First-principles data

PBE run on Hg6S5Se [P3m1] (remark: doubtful) finished: formation energy per atom = -0.19 eV/atom
RPBE run on Pb2ScNbO6 [Amm2] finished: formation energy per atom = -2.23 eV/atom
PET-OMAD-S+D3(BJ) (machine-learned potential) run on ordered AlSe0.5S0.5 [P-6m2] finished: formation energy per atom = -0.74 eV/atom
SevenNet-l3i5 (machine-learned potential) run on ZnGa2S2Se2 [C2] finished: formation energy per atom = -0.68 eV/atom
PBE run on WPtS2Te2 [Cm] (remark: doubtful: it includes the strain energy of another functional's geometry) finished: formation energy per atom = -0.26 eV/atom
PBEsol run on SrCaRuTaO6 [F-43m] finished: formation energy per atom = -2.54 eV/atom
PET-MAD-S 1.6 (machine-learned potential) run on Sc2InGa2N5 [R-3m] finished: formation energy per atom = -0.93 eV/atom
PBE+U run on K4NiCo2O6 [C2/m] finished: formation energy per atom = -1.48 eV/atom
LDA run on TaNbW2Te8 [P-6m2] finished: formation energy per atom = -0.24 eV/atom
r2SCAN run on Sn3GeSi3 [Cm] finished: formation energy per atom = 0.11 eV/atom
r2SCAN run on CuInO2 [R3m] (remark: doubtful: it includes the strain energy of another functional's geometry) finished: formation energy per atom = -1.01 eV/atom
optB88-vdW run on ordered Sb2Se0.5Te2.5 [R-3m] finished: formation energy per atom = -0.15 eV/atom
PBEsol run on HfNbTi2O8 [C2/m] finished: formation energy per atom = -3.13 eV/atom
PBE+D3(BJ) run on ordered BeTe0.25S1.75 [F-43m] finished: formation energy per atom = -0.50 eV/atom
PET-OMAD-S (machine-learned potential) run on In2AlPAs2 [Cm] finished: formation energy per atom = -0.29 eV/atom
PBE run on SrHfO3 [Pnma] (remark: doubtful: it includes the strain energy of another functional's geometry) finished: formation energy per atom = -3.40 eV/atom; vs measured: formation enthalpy -1784 kJ/mol, or -3.697 eV/atom (298 K, Kubaschewski's thermochemical tables)